Simulation summary

formula; symmetry; system; experiment; method; remark; result
Li2GaPTe; -; thin film exposing the (110) face, thickness ≈ 10 Å, indices referred to the ordered cell; -; DFT (r2SCAN); -; DOS within ~0.2 eV of E_F 0.220 states/eV per atom
hexagonal tantalum niobium vanadium nitride Ta2NbV3N6; P-6, No. 174; -; -; DFT (PBE); doubtful: it includes the strain energy of another functional's geometry; formation energy from the elements -1.11 eV atom⁻¹
zinc-blende TiC; F-43m; (110) surface, 8.4 Å film; -; DFT (PBE); -; E_vac − E_VBM 3.44 eV
tetragonal gallium telluride Ga2Te5; I4/m, No. 87; neutral hydrogen at an interstitial site, tellurium-rich, 28 atoms/cell; -; MS2; doubtful: it includes the strain energy of another functional's geometry; E_f 1.31 eV
hexagonal zirconium oxide Zr3O; P6322, No. 182; neutral zirconium vacancy, zirconium-rich, 24 atoms/cell; -; DFT (PBEsol); -; E_f 2.78 eV
monoclinic lutetium iron aluminum oxide LuFeAlO4; Cm, No. 8; -; -; MACE-MPA-0 (machine-learned potential); -; V/N 12.2 A^3/atom
tetragonal cesium manganese phosphide CsMnP; P4/nmm, No. 129; (100)-oriented surface, 9.5-Å-thick slab; -; DFT (LDA); -; total magnetic moment per atom 0.64 μB/atom
wolframite InNbO4; -; (001)-oriented surface, 10.4-Å-thick slab; -; DFT (PBE); -; "average nearest-neighbor distance 1.946 Å; separation of the film's two opposite outermost atomic planes 9.541 Å; shortest nearest-neighbor distance 1.815 Å"
Sn2SSe3; Pm; sheet, 1 layer; -; PET-MAD-S 1.6+D3(BJ) (machine-learned potential); -; cleaving energy 0.30 J m-2
triclinic ordered NbAs0.5P0.5; P1, No. 1; molybdenum on the niobium site (site 2 of 4), 1/12 substitution; -; DFT (r2SCAN); -; substitutional energy 1.02 eV
FeNbSe4; Cm; sheet, 2 layers; -; PBE+D3(BJ); doubtful; DOS within ~0.2 eV of E_F 0.291 states/eV per atom
WC-type NbN; -; (11-20)-oriented surface, 10.2-Å-thick slab; NbN (phase not stated): work function 3.92 eV; rev-vdW-DF2; -; work function Φ 4.29 eV
cubic scandium niobium iridium boride ScNbIr6B; F-43m, No. 216; tantalum on the niobium site, 1/4 substitution; -; DFT (LDA); -; DOS within ~0.4 eV of E_F 0.416 states/eV per atom
indium nitride InN; -; (11-20)-oriented surface, 7.1-Å-thick slab; -; DFT (PBE); -; γ_surf 1.25 J m-2
K2WCl6; Fm-3m; -; -; DFT (LDA); -; V/N 23.0 A^3/atom
monoclinic ordered W0.5Mo0.5STe; Cm, No. 8; ultrathin sheet, 2 layers thick; -; HSE06@PBE; doubtful; E_vac − E_VBM 3.38 eV
GeSi4; C2; neutral O interstitial, 30-atom cell, Ge-rich; -; DFT (PBEsol); -; E_f -2.68 eV
trigonal ZnSiN2; P3m1, No. 156; (11-20)-oriented surface, 7.6-Å-thick slab; -; optB88-vdW; -; γ_surf 1.22 J m-2
orthorhombic Ca-Ag-Zn compound Ca2AgZn; Amm2, No. 38; -; -; PET-MAD-S 1.6 (machine-learned potential); -; formation energy from the elements -0.29 eV atom⁻¹
hexagonal manganese bismuth arsenide Mn2BiAs; P-6m2, No. 187; (11-20)-oriented surface, 5.7-Å-thick slab; -; DFT (PBEsol); -; "DOS within ~0.2 eV of E_F 0.643 states/eV per atom; spin polarisation in the vicinity of the Fermi level -4.76 %; largest on-site spin moment 3.265 Bohr magnetons"
rhombohedral NaNbO3; R3c, No. 161; -; volume 11.93 Å³/atom (84 K, diffraction); PET-MAD-S 1.6 (machine-learned potential); -; V/N 11.9 A^3/atom
trigonal ordered Mg0.25Cd0.25Zn0.5O; P3m1, No. 156; -; -; DFT (PBEsol); -; "a-axis lattice constant 3.311 Å; lattice parameter c 10.81 Å"
TiO2; Pnma; (001) surface, 18.0 Å film; TiO2 (phase not stated): electron affinity 4.1 eV; TPSS; -; EA 3.80 eV
1T'-MoTe2; -; ultrathin sheet, 2 layers thick; -; PBE+D3(BJ); -; cleaving energy 0.62 J m-2
chalcopyrite-type LiPN2; -; (110)-oriented surface, 4.8-Å-thick slab; -; PBE+D3(BJ); doubtful: it includes the strain energy of another functional's geometry; γ_surf 2.31 J m-2
hexagonal titanium molybdenum nitride TiMoN2; P-6, No. 174; hafnium on the titanium site (site 1 of 3), 11.1% Hf doping; -; DFT (PBE); -; DOS within ~0.4 eV of E_F 0.194 states/eV per atom
trigonal ordered W0.5Mo0.5N; P3m1, No. 156; neutral molybdenum vacancy (site 1 of 2), 32-atom simulation cell, with respect to the elemental phases; -; MACE-MPA-0 (machine-learned potential); -; E_f 0.85 eV
Ge2TeS; -; sheet; -; DFT (LDA); -; E_mix (reference: GeTe and GeS sheets of the same type) 30.00 meV atom⁻¹
tetragonal ordered Sc0.8In0.2N; I4/m, No. 87; (100)-oriented surface, 10.8-Å-thick slab; -; DFT (PBE); -; EA 2.70 eV
trigonal In3NAsSb; P3m1, No. 156; selenium on the arsenic site, 1/4 substitution; -; DFT (LDA); doubtful; DOS within ~0.4 eV of E_F 0.210 states/eV per atom
trigonal ordered Ga0.75Al0.25N; P3m1, No. 156; (11-20)-oriented surface, 7.9-Å-thick slab; -; PET-OMat-S (machine-learned potential); -; γ_surf 1.81 J m-2
M'-YTaO4; P2/c; Hf substituting for Ta, 1 in 4; -; PBE0; -; "M_tot per cell 1 Bohr magnetons; largest on-site spin moment 0.297 Bohr magnetons"